GGA-PBE run on chalcopyrite MgSnP2, neutral Mg vacancy (V(Mg)), 32-atom supercell, elemental reference states (remark: doubtful) finished: E_form = 4.0 eV
PBE+D3(BJ) run on InGaSe2 (#164), atomically thin sheet, 3 layers thick (remark: doubtful) finished: electron affinity (EA) = 4.6 eV
SevenNet-l3i5 (machine-learned potential) run on PtPdCu2 (C2/m) finished: mean atomic volume = 14 A^3/atom
GGA-PBE run on Si5GeN8 (#6), O substitutional on N (O(N)) (site 3 of 8), on 1 of 16 sublattice sites finished: substitution energy E_sub = 0.0 eV
WC run on Zr4NbN5 (#12), O substitutional on N (O(N)) (next to 6 Zr), 20% O doping finished: DOS near E_F (about ±0.4 eV) = 0.334 states/eV per atom
GGA-PBEsol run on CuSbS2 (#62) finished: mean atomic volume = 20 A^3/atom; vs experimental value: volume = 20.69 Å³/atom (diffraction)
r²SCAN run on GeZrO4 (#65) finished: mean atomic volume = 11 A^3/atom; vs experimental value: GeZrO4 (I41/a): volume = 10.41 Å³/atom (diffraction)
optB88-vdW run on VSe2 (#164) (remark: doubtful: it includes the strain energy of another functional's geometry) finished: enthalpy of formation = -0.7 eV atom⁻¹
LDA run on Ag2Cu, (0001) film, about 13 Å thick ({111} on the underlying cubic axes) (remark: doubtful: the k-mesh, or the interpolation on it, may be too coarse) finished: E_vac − E_F = 4.8 eV
GGA-PBE run on RhCo (#166), (11-20) slab, 6.6 Å thick film finished: mean nearest-neighbour distance = 2.497 Å, z_max − z_min of the slab's atomic positions = 5.177 Å, shortest interatomic distance d_min = 2.399 Å
GGA-PBEsol run on TaP (#187) finished: DOS near E_F (about ±0.2 eV) = 0.148 states/eV per atom
GGA-PBEsol run on YNbO4 (#13), (001) slab, 7.9 Å thick film finished: calculated E_g = 3.6 eV; vs experimental value: bulk YNbO4 (monoclinic fergusonite, C2/c): band gap = 4.56 eV (powder, 300 K, diffuse reflectance)